Calculated properties

PBE gives MoSi3C4 [P3m1] a lattice constant a of 3.109 Å and a lattice constant c of 10.64 Å. PBE gives AgAlTe2 [R3m] a lattice constant a of 4.513 Å and a lattice constant c of 21.83 Å. PBE predicts that Si12C10SnGe [Amm2] (remark: doubtful: it includes the strain energy of another functional's geometry) has a formation energy of 0.06 eV per atom. PBE gives ordered NiGe₀.₅Si₀.₅ [#31] a lattice constant a of 3.399 Å, a lattice constant b of 5.324 Å, a lattice constant c of 5.734 Å, a density of 6.981 g/cm³, a mean distance to the nearest neighbour of 2.322 Å and a shortest distance between two atoms of 2.279 Å. PBEsol gives the (001) surface of ScZr2C3 [I4/mmm] (20.8 Å film) a density of states within about 0.2 eV of the Fermi level of 0.396 states/eV per atom. PBE+D3(BJ) gives Au_Cu in copper tin oxide CuSnO₂ [#99] (1 in 8) (remark: doubtful) a density of states within about 0.4 eV of the Fermi level of 0.376 states/eV per atom. PBEsol predicts that InAl₂PAs₂ (010) [#8] (6.1 Å film) has an ionization energy of 5.32 eV. When ZnIn2Se4 (I-4) is measured, the volume is 26.60 Å³/atom (diffraction). PET-OMat-S (machine-learned potential) predicts that defect stannite zinc indium selenide has a volume of 28.5 Å³ per atom.